Simulation summary

At the DFT-r2SCAN level, rhombohedral GaBP2 [R3m, no. 160] (+1% equibiaxial strain in (0001)) (remark: without LO-TO splitting) shows a highest-frequency Γ mode without LO–TO splitting of 728 cm-1. At the DFT-HSE06 level, trigonal Ga3In3Sc2N8 [P3m1, no. 156] (remark: without LO-TO splitting) shows a highest-frequency Γ mode without LO–TO splitting of 720 cm-1. According to DFT-PBEsol, rhombohedral ZnS [R3m, no. 160] (remark: without LO-TO splitting) has a highest-frequency Γ mode without LO–TO splitting of 337 cm-1. In experiments on ZnS (F-43m), the highest zone-centre phonon is 277 cm⁻¹ (Raman scattering at room temperature). At the DFT-r2SCAN level, cubic Cs3SO4H [P-43m, no. 215] (remark: without LO-TO splitting) shows a highest-frequency Γ mode without LO–TO splitting of 1076 cm-1.